(010)-oriented monoclinic KNaTl₂O₂ surface in Cm, No. 8, film thickness 5.3 Å by r²SCAN => EA 2.40 eV
ε-TiO, Ti-site Ni (6-fold site), 1 out of 18 by PBEsol => DOS near EF (about ±0.4 eV) 0.256 states/eV per atom, spin polarization P close to the Fermi level -14.38 %, net spin magnetic moment per cell 0.867 μB, largest local spin magnetic moment μ_spin 0.662 μB
trigonal Ba₃Sc₂TaO₉ in P3̄m1, No. 164, neutral Ba-on-Sc antisite, calculated in a cell of 30 atoms by r2SCAN+SOC => DOS near EF (about ±0.4 eV) 0.340 states/eV per atom
CaTlSCl in R3m by r2SCAN+rVV10 => lowest optical phonon frequency at Γ (imaginary shown as negative) 62.05 cm⁻¹
(110)-oriented tetragonal CdSn₄Te₅ surface in I4, No. 79, film thickness 13.9 Å by HSE06 (remark: doubtful: it includes the strain energy of another functional's geometry) => surface energy γ 0.19 J/m^2
(100)-oriented tetragonal Cu₂InAlTe₄ surface in I4̄2m, No. 121, film thickness 12.2 Å by r²SCAN => calculated direct gap Eg,dir 0.774 eV
monoclinic CoPd₂ in C2/m, No. 12 by EAM (force field) => cell volume per atom 13.7 Å³ per atom
hexagonal Ti₄ZnInN₂ in P6̄m2, No. 187, N-site S, 1 out of 8 by HSE06 => DOS near EF (about ±0.4 eV) 0.326 states/eV per atom
Cu4Zn2SiGeS8 in Amm2 by MACE-MPA-0 (machine-learned potential) => B0 76 GPa
trigonal Hf₃Ti₂S₂Se₈ in P3m1, No. 156, neutral Hf vacancy defect (site 3 of 3), 45-atom cell, chemical potentials of the pure elements by r²SCAN (remark: doubtful: it includes the strain energy of another functional's geometry) => formation energy E_f 7.91 eV
(010)-oriented monoclinic ordered Cd₀.₂₅Zn₀.₇₅S surface in Cm, No. 8, film thickness 5.8 Å by PBEsol => calculated band-gap energy 2.49 eV; vs measured: Cd0.25Zn0.75S (alloy, P63mc): band gap = 3.2 eV (film, optical absorption)
Zn2ZrF8 in C2/m, (001) surface, 4.3 Å film by WC => EA 3.10 eV
MnCo3Al4 in P4/mmm, (110) surface, 8.0 Å film by WC => net magnetization 0.31 μ_B/atom
cubic TiCu₂Al in Fm3̄m, No. 225, Al-site Hg, 1 out of 8 by vdW-DF2 (remark: doubtful: it includes the strain energy of another functional's geometry) => substitutional energy 1.25 eV
D03 Mn₃Si, Si-site Fe, 1 out of 8 by PET-OMat-S (machine-learned potential) => substitutional energy 2.01 eV
orthorhombic Sc₂TiRu₃Si₃ in Amm2, No. 38 by r²SCAN => formation energy -0.96 eV atom⁻¹